Computed values

According to SG4, CdTiTa in P4/nmm, No. 129 has an average DOS within approximately ±0.2 eV of the Fermi level of 0.762 states/eV per atom.

At the r2SCAN+D3(BJ) level, Ti2SSe3 in Pm, No. 6 (-3% uniaxial strain along [100]) shows an average DOS within approximately ±0.2 eV of the Fermi level of 0.194 states/eV per atom, a strain energy Es of 2.618 meV per atom and a uniaxial normal stress (compression negative) of -1.304 GPa.

According to DFT-r2SCAN, C11b Zr2Pd has an average DOS within approximately ±0.2 eV of the Fermi level of 0.640 states/eV per atom, a mean Fermi velocity ⟨vF⟩ of 4.510 10⁵ m/s, a Voigt–Reuss–Hill shear modulus of 51.01 GPa, a Hill-averaged Young's modulus of 135.4 GPa, an elastic constant C11 of 210.6 GPa and an elastic constant C12 of 87.55 GPa.

At the MGGAC level, Hf3Se4Te2 in C2/m, No. 12 (-4.5% biaxial strain in the (100) plane, other dimensions held) shows an average DOS within approximately ±0.2 eV of the Fermi level of 0.095 states/eV per atom.

At the DFT-PBEsol level, Fe5Ir in C2/m, No. 12 shows an average DOS within approximately ±0.2 eV of the Fermi level of 0.878 states/eV per atom, a spin polarization near the Fermi level of 12.31 % and a max. atomic spin moment ms of 2.533 Bohr magnetons.

According to DFT (LDA), Sc4HfCd in P4/mmm, No. 123 has an average DOS within approximately ±0.2 eV of the Fermi level of 1.523 states/eV per atom.

Experiment gives MnPd3 (I4/mmm) an ordered moment of 4 μB (powder, for Mn, neutron diffraction). At the DFT-r2SCAN level, L12 MnPd3 shows an average DOS within approximately ±0.2 eV of the Fermi level of 0.780 states/eV per atom, a mean Fermi velocity ⟨vF⟩ of 3.986 10⁵ m/s, a spin polarization near the Fermi level of -35.04 % and a max. atomic spin moment ms of 4.263 Bohr magnetons.

According to DFT-r2SCAN, AlCu in P6/mmm, No. 191 (-2.4% uniaxial strain along [1-100]) has an average DOS within approximately ±0.2 eV of the Fermi level of 0.282 states/eV per atom, a strain energy Es of 3.389 meV per atom and a uniaxial normal stress (compression negative) of -3.343 GPa.

At the DFT (LDA) level, Pt2AuCu5 in I4/mmm shows an average DOS within approximately ±0.2 eV of the Fermi level of 0.363 states/eV per atom.

According to DFT-HSE06, In4AlNSb4 in R3m, No. 160 has an average DOS within approximately ±0.2 eV of the Fermi level of 0.106 states/eV per atom.

According to DFT-PBEsol, WIr4Al3 in P4/mmm has an average DOS within approximately ±0.2 eV of the Fermi level of 0.302 states/eV per atom, a Voigt–Reuss–Hill shear modulus of 128.1 GPa, a Hill-averaged Young's modulus of 331.2 GPa, an elastic constant C11 of 505.5 GPa, an elastic constant C12 of 128.3 GPa and an elastic constant C13 of 225.0 GPa.

At the DFT-r2SCAN level, SrLaSi2 in Cmcm shows an average DOS within approximately ±0.2 eV of the Fermi level of 0.557 states/eV per atom.